anti-CdI2-type dititanium oxide, -3% strain applied along the [1-100] axis by MS0 -> volume per atom 12.0 A^3/atom
AgCaTeF (space group P4/nmm, #129), +0.5% strain applied along the [001] axis by HSE06 hybrid DFT -> volume per atom 21.1 A^3/atom
TiCo2Mo (space group I4/mmm, #139) by DFT (PBEsol) -> volume per atom 12.5 A^3/atom
MgO (space group Fm-3m) by r2SCAN meta-GGA -> volume per atom 9.2 A^3/atom [experimental value: volume = 9.28 Å³/atom (77 K, diffraction)]
Ag12Sn2BiPb (space group I4/mmm) by r2SCAN meta-GGA -> volume per atom 19.5 A^3/atom
AlAg2Ti (space group Fm-3m, #225) by PET-OMat-S (machine-learned potential) -> volume per atom 16.7 A^3/atom
Al4CuNi2 (space group R-3m, #166) by r2SCAN meta-GGA -> volume per atom 14.8 A^3/atom
Co6PtIrSi4 (space group Pm, #6) by PET-OMat-S (machine-learned potential) -> volume per atom 11.7 A^3/atom